Calculated properties

cubic perovskite cesium cadmium chloride; r2SCAN0; calculated VBM–CBM gap 4.3 eV; vs lab value: CsCdCl3 (P63/mmc): optical gap = 4.75 eV (optical absorption)
Mg2CaI6, nanosheet; PBEsol; electron affinity χ 2.8 eV
ordered Hf0.25Ti0.75O2 (Immm, orthorhombic), +0.75% biaxial strain in the (001) plane; AM05 (remark: doubtful); average electron effective mass 0.99 m0
CsCl-type GaCo; PBEsol; cell volume per atom 11 A^3/atom; vs lab value: volume = 11.98 Å³/atom (diffraction)
aluminum vanadate (AlVO4) (P63mc, hexagonal); PBE; cell volume per atom 22 A^3/atom
ordered Hf0.5Ti0.5Ge (Cmmm, orthorhombic), +3% uniaxial strain along [010]; PBE; cell volume per atom 18 A^3/atom
Na3InSe2 (Pmmm, orthorhombic); LDA; cell volume per atom 29 A^3/atom
InSc5N6 (C2/m, monoclinic); PBEsol (remark: without LO-TO splitting); highest phonon wavenumber at q = 0 (without LO–TO splitting) 636 1/cm
ordered CdS0.5Se0.5 (P3m1, trigonal), at 1 GPa; PBE+D4; cell volume per atom 26 A^3/atom
AgLiP2S6 (C2, monoclinic), -1.5% biaxial strain in the (010) plane, other dimensions held; PW91; hole effective mass (harmonic mean over directions) 0.961 m0
ordered In0.25Ga0.25Al0.5P (Pm, monoclinic), +0.75% uniaxial strain along [010]; r2SCAN; lattice constant a 6.456 Å; length of lattice vector b 3.954 Å; unit-cell edge length c 13.60 Å; ρ 3.467 g/cm³; average distance from each atom to its closest neighbor 2.384 Å; shortest P–neighbor distance in the first coordination shell 2.352 Å
Cd2VAsO7 (C2/m), +1.8% shear strain between [100] and [010]; LDA; average electron effective mass 1.92 m0
AuAlSSe (R3m); PET-OMat-S (machine-learned potential) (remark: without LO-TO splitting); highest phonon wavenumber at q = 0 (without LO–TO splitting) 333 1/cm
ordered NbZr0.5Ti0.5O4 (P-42m, tetragonal); SevenNet-l3i5+D3(BJ) (machine-learned potential) (remark: doubtful: the cell is unstable against strain in DFT); B_0 191 GPa
ZnCdAsBr (R3m, rhombohedral); r2SCAN0; calculated VBM–CBM gap 0.7 eV
Ag2PbSi (P63/mmc); PBEsol; E_form 0.5 eV/atom